{"formula": "Ti2MoS5Se", "sg": "Cm, monoclinic", "xc": "rVV10", "remark": "without LO-TO splitting", "maximum zone-center phonon frequency (no LO-TO splitting) [cm-1]": 377}
{"formula": "FePt", "sg": "Amm2", "xc": "LDA", "remark": "doubtful: it includes the strain energy of another functional's geometry", "formation enthalpy [eV per atom]": -0.04, "lab value": "FePt (P4/mmm): formation enthalpy -45.9 kJ/mol (give or take 0.02)"}
{"formula": "Y2AgO2", "sg": "Fmmm, orthorhombic", "xc": "HSE06", "calculated E_gap [eV]": 0.00}
{"formula": "Al3P2As", "sg": "C222, orthorhombic", "xc": "r2SCAN", "mh* (harmonic average over directions) [m_0]": 0.330}
{"formula": "Sr3In2SnGe", "sg": "Imm2, orthorhombic", "xc": "r2SCAN", "mean atomic volume [Å³ per atom]": 32.5}
{"formula": "Rb2CdF2Cl2", "sg": "I4/mmm, tetragonal", "xc": "vdW-DF3-opt2", "frequency of the lowest Γ-point optical mode (negative values denote imaginary frequencies) [cm-1]": 54.72}
{"formula": "ordered Pd2Ge0.5Si0.5", "sg": "P4/mmm, tetragonal", "xc": "r2SCAN", "remark": "without LO-TO splitting", "maximum zone-center phonon frequency (no LO-TO splitting) [cm-1]": 358}
{"formula": "27R-SiC", "sg": "R3m", "case": "-1.5% uniaxial strain along [1-100]", "xc": "MEAM (force field)", "frequency of the lowest Γ-point optical mode (negative values denote imaginary frequencies) [cm-1]": 84.21}